Computed values

When rock-salt HfC (Fm-3m) is calculated with SCAN, the mean atomic volume is 12.3 Å^3/atom. When δ-TiH2 (Fm-3m) is calculated with optB86b-vdW, the magnetic moment is 0.00 Bohr magnetons per atom. In the lab, CeIn3 (Pm-3m) shows an ordered moment of 0.48 μB (for Ce, neutron diffraction). When CeIn3 (Pm-3m, #221) is calculated with r2SCAN+D3, the m_spin(Ce) is 0.94 μ_B. Experimentally, Tl2Hg3Se4 (C2/c) has a volume of 27.26 Å³/atom (293 K, diffraction). When Tl2Hg3Se4 (C2/c, #15) is calculated with revPBE (remark: it relaxed far from the starting structure), the mean atomic volume is 43.8 Å^3/atom.